Computed values

Crystal, Symmetry, Functional, Remark, Elastic Debye temperature [K], measured
Mg2Ni, I4/mcm, MACE-MPA-0 (machine-learned potential), -, 357.2, "Mg2Ni (P6222): Debye temperature = 420 K (Ni-site Debye temperature only, from gamma-ray scattering, nuclear resonant photon scattering)"
Cs2InGaSe4, I-42m, PBEsol, -, 158.9, -
ScTaS2, P-3m1, PBE, -, 442.0, -
fcc Co, -, PBE, -, 500.5, Debye temperature = 410 K (cubic)
BaZnPF, P4/nmm, PBE, -, 293.8, -
NiGe, P6_3/mmc, PET-OMat-S (machine-learned potential), -, 267.5, -
In2GaP3, I-4m2, LDA, -, 334.7, -
Ge11Si, Cm, Tersoff (force field), -, 392.3, -
Al4PAs2Sb, Amm2, PET-OMat-S (machine-learned potential), -, 363.5, -
CdMnTe2, I-42d, SevenNet-l3i5 (machine-learned potential), not the ground state, 155.2, -
Mg2CdZnSe4, P3m1, PBEsol, -, 220.2, -
SiSn, C2/m, PET-OMat-S (machine-learned potential), -, 304.8, -
WNb3, P4/mmm, PBE, -, 243.0, -
ordered PbGe0.5Sn0.5, P-4m2, vdW-DF-cx, -, 146.4, -
Ca3Mg3N4, P2/m, PBE, -, 518.9, -
ordered Cd0.5Zn0.5Se, P-4m2, Stillinger-Weber (force field), -, 261.2, -
PbTe, Fm-3m, r²SCAN+rVV10, -, 187.1, "Debye temperature = 125 K (cubic, single crystal)"
Al2PAs, R3m, PBE, -, 447.1, -
AgTiS2, C2/m, MACE-MPA-0 (machine-learned potential), -, 294.1, -
Cu2ScAlO4, C2/m, PBE, -, 515.7, -
NaLiTa2O6, R3, PBE, -, 467.0, -
ZnGaAlO4, Imma, r2SCAN, -, 657.8, -
Pb2HfTiO6, P4mm, PBEsol, -, 337.5, -
SrCeO3, P3m1, PBE+U, -, 290.3, -
InAl2N3, P3m1, PBE, -, 609.1, -
Nb2Mo4IrPt, Pm, LDA, -, 378.5, -
LiScSe2, Imma, SevenNet-l3i5+D3(BJ) (machine-learned potential), -, 345.3, -
PdTe2, P-3m1, PBE+D3(BJ), -, 225.1, "Debye temperature = 207 K (CdI2-type 1T, single crystal, calorimetric, specific heat)"
Lu2Si2O7, P2_1/m, PBEsol, -, 464.2, -
Mn3Pd, Pm-3m, PBEsol, not the ground state, 604.5, -
ordered Sn0.3Ge0.4Si0.3, Cm, GFN1-xTB (tight binding), -, 275.1, -
InGa2B3As2P4, P1, PET-MAD-S 1.6 (machine-learned potential), -, 481.4, -